{"formula": "Mn2Ir3Zn", "sg": "P4/mmm, #123", "xc": "GGA-PBEsol", "remark": "not the ground state", "atomic volume [A^3/atom]": 12.8}
{"formula": "Ba2SrTi3O9", "sg": "Cm, #8", "xc": "GGA-PBEsol", "atomic volume [A^3/atom]": 12.4}
{"formula": "K2TiBr4I2", "sg": "C2/m, #12", "case": "at 1.5 GPa", "xc": "r2SCAN meta-GGA", "atomic volume [A^3/atom]": 31.8}
{"formula": "1T-hafnium(IV) selenide", "xc": "HSE06+D3(BJ)", "atomic volume [A^3/atom]": 23.4}
{"formula": "Ti6MnCo", "sg": "I4/mmm, #139", "case": "at 6 GPa", "xc": "SevenNet-0 (machine-learned potential)", "atomic volume [A^3/atom]": 14.8}
{"formula": "BaTaCoO6", "sg": "P312, #149", "case": "spins parallel", "xc": "GGA-PBEsol", "atomic volume [A^3/atom]": 14.3}
{"formula": "Ba2Lu2S5", "sg": "Ima2", "xc": "PET-OMAD-S (machine-learned potential)", "atomic volume [A^3/atom]": 28.2}
{"formula": "Zr6O3N", "sg": "R32, #155", "case": "R32 order with 50% unlike pairs", "xc": "SevenNet-l3i5 (machine-learned potential)", "atomic volume [A^3/atom]": 14.5}
{"formula": "KLaSn2O6", "sg": "P4/mmm, #123", "case": "+1.2% uniaxial strain along [100]", "xc": "MACE-MPA-0 (machine-learned potential)", "atomic volume [A^3/atom]": 13.9}
{"formula": "CeIrCoSi2", "sg": "C2", "xc": "MACE-MPA-0 (machine-learned potential)", "atomic volume [A^3/atom]": 16.2}
{"formula": "C6H11NSe5", "sg": "P1", "case": "at 4 GPa", "xc": "r2SCAN+D3(BJ)", "atomic volume [A^3/atom]": 10.7}
{"formula": "Hf2ZrTiN4", "sg": "C2/m", "case": "+1.5% biaxial strain in the (100) plane", "xc": "r2SCAN meta-GGA", "atomic volume [A^3/atom]": 11.4}
{"formula": "p-chloranil (C6Cl4O2)", "case": "+1.5% biaxial strain in the (001) plane", "xc": "rVV10", "atomic volume [A^3/atom]": 16.5, "experiment": "unstrained C6Cl4O2 (P21/c): volume 17.01 Å³/atom (100 K, diffraction)"}
{"formula": "ScTiPbN", "sg": "P-6m2, #187", "xc": "r2SCAN meta-GGA", "atomic volume [A^3/atom]": 16.2}
{"formula": "zinc metatitanate", "sg": "Pnma, #62", "xc": "r2SCAN meta-GGA", "atomic volume [A^3/atom]": 10.0}
{"formula": "D022 VPt3", "sg": "I4/mmm, #139", "case": "-1.5% biaxial strain in the (100) plane", "xc": "MEAM (force field)", "atomic volume [A^3/atom]": 14.3, "experiment": "unstrained VPt3 (I4/mmm): volume 14.58 Å³/atom (diffraction)"}